skutterudite RhAs₃ by r2SCANh => lattice constant a 8.467 Å [experiment: a = 8.443 Å]
wurtzite CuH by revPBE => bulk modulus 101 GPa [experiment: bulk modulus 72.5 GPa (298 K, DAC XRD compression)]
MgCr2O4 (Fd-3m) by rev-vdW-DF2 => volume 10.4 Å³/atom [experiment: volume 10.32 Å³/atom (293 K, diffraction)]
cubic TiBr₄ by BEEF-vdW => lattice constant a 11.857 Å [experiment: a = 11.25 Å (cubic, SnI4 type)]
CdCl2-type NiI₂ by r2SCAN+D4 => spin moment of Ni 1.41 μB [experiment: ordered moment 1.6 μB (for Ni, 4.2 K, neutron diffraction)]
Li2B4O7 (I41cd) by GGA-PBE => electronic permittivity 2.53
InSb2Se4Br (C2/m) by revPBE (remark: it relaxed far from the starting structure) => formation energy -0.40 eV/atom
corundum-type Mg₄Ta₂O₉ (P3̄c1, #165), on the r2SCAN structure by r2SCAN with spin-orbit coupling => computed least direct gap 4.79 eV
Nb2CAs MAX phase (P63/mmc) by optB88-vdW (remark: without LO-TO splitting) => highest zone-center phonon 596 cm-1
ICl (P2₁/c, #14) by HSE (remark: it relaxed far from the starting structure) => volume 45.5 Å³/atom [experiment: volume 35.72 Å³/atom (diffraction)]
BaMn₂P₂ (I4/mmm, #139) by BLYP => spin moment of Mn 3.07 μB [experiment: ordered moment 4.2 μB (ThCr2Si2-type tetragonal, powder, for Mn, neutron diffraction)]
Tl₂SnS₃ (C2/m, #12) by r²SCAN => lattice constant a 23.488 Å, lattice constant b 3.871 Å, lattice constant c 7.457 Å, cell angle β 91.12 degrees